Simulation summary

formula	space group	case	functional	volume [Å³ per atom]	observed
Rb4KH5	R-3m	-	BEEF-vdW	27.7	-
sodium yttrium oxide (NaYO2)	I4_1/amd	-	r²SCAN	13.5	NaYO2 (C2/c): volume = 13.62 Å³/atom (diffraction)
HfTiNS	P6_3mc	-	HSE	13.2	-
In2AlBAs4	Amm2	at 1 GPa	r²SCAN+D3(BJ)	22.4	-